Calculated properties

MS0 gives a neutral magnesium-site vacancy (V_Mg) (next to 1 Ir, 3 Mg and 3 Pd) in trigonal Mg6IrPd2 (P-3m1, #164) (36-atom simulation cell) a N(E) within ~0.4 eV of EF of 0.390 states/eV per atom.
PBEsol+DMFT gives hexagonal Co3NiCu2(11-20) (P-6m2, #187) (3.7 Å slab) a largest long-lived d-shell local moment in the paramagnetic state of 1.604 μ_B, a max. instantaneous d moment of 1.871 μ_B and a quasiparticle mass renormalisation of 5.355.
N12 predicts that monoclinic MgHg2Se3 (Cm, #8) has a volume of 28.2 Å³/atom.
PET-OMat-S (machine-learned potential) gives monoclinic SrMgC4 (C2/m, #12) a largest normal-mode wavenumber at the simulation cell's Brillouin-zone center of 1883 cm⁻¹.
WC gives a two-dimensional crystal of CaPb2Br6 an ionization energy of 7.01 eV.
GGA-PBEsol gives monoclinic Zr5S2 (C2/c, #15) a volume of 18.9 Å³/atom.
r²SCAN gives hexagonal Ti2CSi (P63/mmc, #194) a lattice parameter a of 3.047 Å and a lattice parameter c of 12.79 Å. Measurements on it find a = 3.047, c = 12.804 Å (powder XRD).
HSE06 predicts that monoclinic Sc7AlN8 (P2/m, #10) has a computed width of the largest electronic gap close to EF of 1.088 eV and a computed occupied-unoccupied gap of 1.088 eV.
r²SCAN predicts that trigonal CsNa5Bi2(11-20) (P3m1, #156) (8.2 Å slab) has a conduction band minimum below the vacuum level of 2.91 eV.
optPBE-vdW predicts that a neutral indium-site vacancy (V_In) (site 1 of 4) in triclinic In4Ga4P7As (P1, #1) (pure-element reservoirs, 32-atom supercell) (remark: doubtful: it includes the strain energy of another functional's geometry) has a formation enthalpy of 2.65 eV.
optPBE-vdW predicts that Sr8SnPbO12 (R-3) has an effective mass of electrons of 0.47 m_0.
HSE06 predicts that Hf2Ti2NiPd (Pmn21) (remark: doubtful: it includes the strain energy of another functional's geometry) has a mixing energy relative to HfTiNi and HfTiPd in the Pnma structure of 9.022 meV atom⁻¹.